Experimentally, Pd3Fe (Pm-3m) has a C44 of 90 GPa (L12 ordered (Cu3Au type), 80 K) and an ordered moment of 3.1 μB (ordered, for Fe). L12 Pd3Fe (Pm-3m) was studied in revPBE, where its elastic tensor component C12 equals 138.2 GPa, its elastic tensor component C44 equals 95.89 GPa, its highest spin magnetic moment among all atomic sites equals 3.335 Bohr magnetons, its Poisson's ratio (Hill) equals 0.320, its longitudinal sound speed in the polycrystalline material equals 4.951 km s⁻¹ and its aggregate shear-wave velocity V_S equals 2.548 km s⁻¹.

When MnPd3 (tetragonal, I4/mmm) is measured, the ordered moment is 4.1 μB (for Mn, 77 K). L12 MnPd3 (Pm-3m) was studied in PBE, where its elastic tensor component C12 equals 128.6 GPa, its elastic tensor component C44 equals 83.53 GPa, its highest spin magnetic moment among all atomic sites equals 3.926 Bohr magnetons, its Poisson's ratio (Hill) equals 0.331, its longitudinal sound speed in the polycrystalline material equals 4.698 km s⁻¹ and its aggregate shear-wave velocity V_S equals 2.364 km s⁻¹.

ZrVN2 (P4/mmm) (on the lattice of ZrTiN2) was studied in PBE, where its elastic tensor component C12 equals 167.7 GPa, its elastic tensor component C13 equals 83.56 GPa, its elastic tensor component C33 equals 482.4 GPa, its elastic tensor component C44 equals 112.9 GPa, its highest spin magnetic moment among all atomic sites equals 1.428 Bohr magnetons and its Poisson's ratio (Hill) equals 0.240.

In the lab, Co (Fm-3m) shows a C12 of 160 GPa (298 K), a C44 of 92 GPa (298 K) and a Debye temperature of 410 K (cubic). In the lab, Co (P63/mmc) shows a transverse speed of sound of 3.1 km/s (293 K). In the lab, Co (cubic close-packed (fcc), nanocrystalline, Fm-3m) shows an ordered moment of 1.8 μB (film, 21.6 nm, for Co, 300 K, SQUID magnetometry). face-centered cubic cobalt metal was studied in PBE, where its elastic tensor component C12 equals 170.5 GPa, its elastic tensor component C44 equals 142.8 GPa, its highest spin magnetic moment among all atomic sites equals 1.680 Bohr magnetons, its aggregate shear-wave velocity V_S equals 3.355 km s⁻¹ and its Debye temperature Θ_D from the average sound velocity equals 502.8 K.

VMn2Tl (Fm-3m) (on the lattice of VMn2Al) was studied in PBEsol (remark: doubtful), where its elastic tensor component C12 equals 329.5 GPa, its elastic tensor component C44 equals 133.5 GPa, its highest spin magnetic moment among all atomic sites equals 1.138 Bohr magnetons, its Poisson's ratio (Hill) equals 0.395, its longitudinal sound speed in the polycrystalline material equals 5.989 km s⁻¹ and its aggregate shear-wave velocity V_S equals 2.491 km s⁻¹.

Within LDA, Fe3Ge2 (P-6m2) is found to have an elastic tensor component C12 of 151.1 GPa, an elastic tensor component C13 of 83.55 GPa, an elastic tensor component C33 of 366.4 GPa, an elastic tensor component C44 of 71.22 GPa, a Poisson's ratio (Hill) of 0.299 and a longitudinal sound speed in the polycrystalline material of 5.894 km s⁻¹.

Within PBEsol, VNiSi (F-43m) is found to have an elastic tensor component C12 of 141.5 GPa, an elastic tensor component C44 of 92.70 GPa, a highest spin magnetic moment among all atomic sites of 0.742 Bohr magnetons, a Poisson's ratio (Hill) of 0.310, a longitudinal sound speed in the polycrystalline material of 7.112 km s⁻¹ and an aggregate shear-wave velocity V_S of 3.728 km s⁻¹.

Within PBE, fluorite-type chromium(II) hydride (remark: not the ground state) is found to have an elastic tensor component C12 of 91.07 GPa, an elastic tensor component C44 of 95.23 GPa, a highest spin magnetic moment among all atomic sites of 0.752 Bohr magnetons, a Poisson's ratio (Hill) of 0.245, a longitudinal sound speed in the polycrystalline material of 7.476 km s⁻¹ and an aggregate shear-wave velocity V_S of 4.347 km s⁻¹.

Within PBE, B2 HfCo (Pm-3m) (remark: not the ground state) is found to have an elastic tensor component C12 of 120.0 GPa, an elastic tensor component C44 of 65.52 GPa, a Poisson's ratio (Hill) of 0.324, a longitudinal sound speed in the polycrystalline material of 4.474 km s⁻¹, an aggregate shear-wave velocity V_S of 2.284 km s⁻¹ and a Debye temperature Θ_D from the average sound velocity of 303.4 K.

In experiments on Ni3Fe (Pm-3m), the C12 is 148 GPa (298 K), the C44 is 124 GPa (298 K) and the ordered moment is 2.75 μB (for Fe, neutron diffraction). Within LDA, awaruite (Ni3Fe) is found to have an elastic tensor component C12 of 199.9 GPa, an elastic tensor component C44 of 156.1 GPa, a highest spin magnetic moment among all atomic sites of 2.706 Bohr magnetons, a Poisson's ratio (Hill) of 0.299, a longitudinal sound speed in the polycrystalline material of 6.542 km s⁻¹ and an aggregate shear-wave velocity V_S of 3.500 km s⁻¹.

Experiment gives Fe (Im-3m) a C12 of 135.4 GPa (single crystal, 300 K), a C44 of 116 GPa (α (ferrite), single crystal), an ordered moment of 2.2 μB (for Fe, polarized neutron diffraction), a Poisson's ratio of 0.29 (α, bcc), a longitudinal speed of sound of 5950 m/s (293 K) and a transverse speed of sound of 3224 m/s (293 K, soft iron). Within PBEsol, bcc elemental iron is found to have an elastic tensor component C12 of 169.5 GPa, an elastic tensor component C44 of 122.4 GPa, a highest spin magnetic moment among all atomic sites of 2.102 Bohr magnetons, a Poisson's ratio (Hill) of 0.302, a longitudinal sound speed in the polycrystalline material of 6.388 km s⁻¹ and an aggregate shear-wave velocity V_S of 3.399 km s⁻¹.

CrZrN2 (P4/mmm) was studied in r2SCAN, where its elastic tensor component C12 equals 121.2 GPa, its elastic tensor component C13 equals 124.4 GPa, its elastic tensor component C33 equals 484.3 GPa, its elastic tensor component C44 equals 133.9 GPa, its highest spin magnetic moment among all atomic sites equals 3.105 Bohr magnetons and its Poisson's ratio (Hill) equals 0.231.

Measurements on unstrained Pt3Fe (Cu3Au type, Pm-3m) find an ordered moment of 3.3 μB (for Fe, 0 K, saturation moment). Pt3Fe (Pm-3m) (on the lattice of Ni3Fe) was studied in PBE, where its elastic tensor component C12 equals 686.3 GPa, its elastic tensor component C44 equals 376.4 GPa, its highest spin magnetic moment among all atomic sites equals 2.466 Bohr magnetons, its Poisson's ratio (Hill) equals 0.347, its longitudinal sound speed in the polycrystalline material equals 6.963 km s⁻¹ and its aggregate shear-wave velocity V_S equals 3.370 km s⁻¹.

Within PBE, TiPtAl2 (Fm-3m) (on the lattice of TiNiAl2) is found to have an elastic tensor component C12 of 158.5 GPa, an elastic tensor component C44 of 106.3 GPa, a highest spin magnetic moment among all atomic sites of 1.375 Bohr magnetons, a Poisson's ratio (Hill) of 0.323, a longitudinal sound speed in the polycrystalline material of 5.791 km s⁻¹ and an aggregate shear-wave velocity V_S of 2.964 km s⁻¹.

Within PBEsol, Al3Mn (Pm-3m) is found to have an elastic tensor component C12 of 80.50 GPa, an elastic tensor component C44 of 81.25 GPa, a highest spin magnetic moment among all atomic sites of 2.039 Bohr magnetons, a Poisson's ratio (Hill) of 0.253, a longitudinal sound speed in the polycrystalline material of 7.185 km s⁻¹ and an aggregate shear-wave velocity V_S of 4.134 km s⁻¹.

Within LDA, Co3Fe (Pm-3m) (remark: not the ground state) is found to have an elastic tensor component C12 of 122.1 GPa, an elastic tensor component C44 of 216.1 GPa, a highest spin magnetic moment among all atomic sites of 1.439 Bohr magnetons, a Poisson's ratio (Hill) of 0.172, a longitudinal sound speed in the polycrystalline material of 6.315 km s⁻¹ and an aggregate shear-wave velocity V_S of 3.974 km s⁻¹.

Experimentally, Ni (Fm-3m) has a C12 of 150 GPa (rounded values), a C44 of 124 GPa (fcc, single crystal) and an ordered moment of 0.6 μB (fcc, for Ni, 0 K, neutron diffraction). face-centered cubic nickel was studied in LDA, where its elastic tensor component C12 equals 229.4 GPa, its elastic tensor component C44 equals 172.9 GPa and its highest spin magnetic moment among all atomic sites equals 0.615 Bohr magnetons.

Experiment gives Mn3Si (Heusler type, Fm-3m) an ordered moment of 2 μB (for Mn, Mn I site, approximate). Mn3Si (trimanganese silicide) (Pm-3m) was studied in PW91, where its elastic tensor component C12 equals 171.1 GPa, its elastic tensor component C44 equals 135.0 GPa, its highest spin magnetic moment among all atomic sites equals 1.742 Bohr magnetons and its Poisson's ratio (Hill) equals 0.365.

Mn3Pd (Pm-3m) was studied in PBEsol (remark: not the ground state), where its elastic tensor component C12 equals 198.2 GPa, its elastic tensor component C44 equals 220.8 GPa, its highest spin magnetic moment among all atomic sites equals 0.548 Bohr magnetons, its Poisson's ratio (Hill) equals 0.245, its longitudinal sound speed in the polycrystalline material equals 7.092 km s⁻¹ and its aggregate shear-wave velocity V_S equals 4.123 km s⁻¹.

Within PBE, TiCrCN (P4/mmm) (remark: not the ground state) is found to have an elastic tensor component C12 of 143.2 GPa, an elastic tensor component C13 of 112.6 GPa, an elastic tensor component C33 of 507.1 GPa, an elastic tensor component C44 of 165.7 GPa, a highest spin magnetic moment among all atomic sites of 2.199 Bohr magnetons and a Drude ħω_p (rms average over x, y and z) of 4.533 eV.

In the lab, PtMn (P4/mmm) shows an ordered moment of 4.3 μB (for Mn, atomically ordered). PtMn (P4/mmm) was studied in PBEsol (remark: not the ground state), where its elastic tensor component C12 equals 74.89 GPa, its elastic tensor component C13 equals 165.1 GPa, its elastic tensor component C33 equals 260.1 GPa, its elastic tensor component C44 equals 113.1 GPa, its highest spin magnetic moment among all atomic sites equals 3.725 Bohr magnetons and its Poisson's ratio (Hill) equals 0.309.

Within LDA, VSe2 (vanadium(IV) selenide) (P-3m1) (remark: not the ground state) is found to have an elastic tensor component C12 of 35.12 GPa, an elastic tensor component C13 of 23.31 GPa, an elastic tensor component C33 of 43.05 GPa, an elastic tensor component C44 of 19.80 GPa, a highest spin magnetic moment among all atomic sites of 0.293 Bohr magnetons and a Poisson's ratio (Hill) of 0.221.

Within PBEsol, L12 PtNi3 (Pm-3m) is found to have an elastic tensor component C12 of 194.1 GPa, an elastic tensor component C44 of 141.5 GPa, a highest spin magnetic moment among all atomic sites of 0.681 Bohr magnetons, a Poisson's ratio (Hill) of 0.311, a longitudinal sound speed in the polycrystalline material of 5.304 km s⁻¹ and an aggregate shear-wave velocity V_S of 2.778 km s⁻¹.

Within r2SCAN, Co2CrGa (Fm-3m) is found to have an elastic tensor component C12 of 187.7 GPa, an elastic tensor component C44 of 161.1 GPa, a highest spin magnetic moment among all atomic sites of 1.654 Bohr magnetons and a Poisson's ratio (Hill) of 0.310.

Within PBEsol, RhCo (P-6m2) is found to have an elastic tensor component C12 of 166.7 GPa, an elastic tensor component C13 of 134.2 GPa, an elastic tensor component C33 of 446.1 GPa, an elastic tensor component C44 of 105.5 GPa and a highest spin magnetic moment among all atomic sites of 1.890 Bohr magnetons.

Within PBE, AgCo3 (Pm-3m) (on the lattice of RhCo3) is found to have an elastic tensor component C12 of 179.1 GPa, an elastic tensor component C44 of 129.4 GPa, a highest spin magnetic moment among all atomic sites of 1.717 Bohr magnetons, a Poisson's ratio (Hill) of 0.313, a longitudinal sound speed in the polycrystalline material of 5.843 km s⁻¹ and an aggregate shear-wave velocity V_S of 3.047 km s⁻¹.

VPtSi (F-43m) (on the lattice of VCoSi) was studied in PBEsol, where its elastic tensor component C12 equals 399.9 GPa, its elastic tensor component C44 equals 62.74 GPa and its highest spin magnetic moment among all atomic sites equals 0.499 Bohr magnetons.

CoNiAl2 (Fm-3m) was studied in PBE, where its elastic tensor component C12 equals 137.6 GPa, its elastic tensor component C44 equals 127.6 GPa, its highest spin magnetic moment among all atomic sites equals 0.617 Bohr magnetons, its Poisson's ratio (Hill) equals 0.294, its longitudinal sound speed in the polycrystalline material equals 6.661 km s⁻¹ and its aggregate shear-wave velocity V_S equals 3.599 km s⁻¹.

CsCl-type BeCo was studied in PBE, where its elastic tensor component C12 equals 140.4 GPa, its elastic tensor component C44 equals 148.6 GPa, its highest spin magnetic moment among all atomic sites equals 0.408 Bohr magnetons, its Drude ħω_p (rms average over x, y and z) equals 6.972 eV, its ρ_0λ averaged over transport directions equals 4.824 10⁻¹⁶ Ω m² and its Poisson's ratio (Hill) equals 0.249.

Within PBE, HfMn (Pm-3m) is found to have an elastic tensor component C12 of 96.44 GPa, an elastic tensor component C44 of 52.74 GPa, a highest spin magnetic moment among all atomic sites of 0.942 Bohr magnetons, a Poisson's ratio (Hill) of 0.317, a longitudinal sound speed in the polycrystalline material of 4.454 km s⁻¹ and an aggregate shear-wave velocity V_S of 2.307 km s⁻¹.

Experimentally, MnNi3 (Pm-3m) has an ordered moment of 3.18 μB (for Mn, ordered alloy, average Mn moment). L12 MnNi3 (Pm-3m) was studied in PBEsol, where its elastic tensor component C12 equals 158.8 GPa, its elastic tensor component C44 equals 146.2 GPa, its highest spin magnetic moment among all atomic sites equals 3.063 Bohr magnetons, its Poisson's ratio (Hill) equals 0.278, its longitudinal sound speed in the polycrystalline material equals 6.197 km s⁻¹ and its aggregate shear-wave velocity V_S equals 3.437 km s⁻¹.

Within PBE+D3(BJ), GeSSe (P3m1) is found to have an elastic tensor component C12 of 44.46 GPa, an elastic tensor component C33 of 33.18 GPa and an elastic tensor component C44 of 10.80 GPa.